Calculated properties

Within AM05, Al2Hg2Sr (#69) is found to have a mean atomic volume of 23.0 Å^3/atom.

HfCdN2 (#166) was studied in GAM, where its mean atomic volume equals 13.2 Å^3/atom.

Within r2SCAN+SOC, CdSnSe (P3m1) is found to have a mean atomic volume of 25.8 Å^3/atom.

Within LDA, Ga4N2PAs (#111) is found to have a mean atomic volume of 15.6 Å^3/atom.

As measured, unstrained BN (F-43m) has a volume of 5.91 Å³/atom (diffraction). r-BN (#160) ([11-20] axis strained uniaxially by -1.5%) was studied in GFN1-xTB (tight binding), where its mean atomic volume equals 9.2 Å^3/atom.

Within r²SCAN, Al2Pd4TiSc (#123) is found to have a mean atomic volume of 15.5 Å^3/atom.

Within GAM, chalcopyrite CdGeAs2 (#122) ([110] axis strained uniaxially by +3%) is found to have a mean atomic volume of 28.0 Å^3/atom.

LaNa2CsI6 (#146) was studied in PET-OMat-S (machine-learned potential), where its mean atomic volume equals 47.5 Å^3/atom.

Within r²SCAN, PbSr3Se4 (#123) (-0.5% (001) biaxial strain) is found to have a mean atomic volume of 30.3 Å^3/atom.

Within rev-vdW-DF2, GeSiC2 (#187) ([11-20] axis strained uniaxially by -1%) is found to have a mean atomic volume of 15.0 Å^3/atom.

Within optB88-vdW, Sn3ZnPb2S6 (#12) is found to have a mean atomic volume of 25.6 Å^3/atom.

Within PBEsol, Ga2Ni2MgLa (#164) (at p = 6 GPa) is found to have a mean atomic volume of 16.6 Å^3/atom.

Zn2Ag2TeO6 (#12) was studied in r²SCAN, where its mean atomic volume equals 13.9 Å^3/atom.

Within MACE-MPA-0 (machine-learned potential), Sn4Sr4As3P (#8) is found to have a mean atomic volume of 28.6 Å^3/atom.

Within MS-B86bl, cubic perovskite FeSrO3 is found to have a mean atomic volume of 11.5 Å^3/atom.

Within r2SCAN+SOC, SnScMg2 (#123) (+1.2% (001) biaxial strain) is found to have a mean atomic volume of 22.0 Å^3/atom.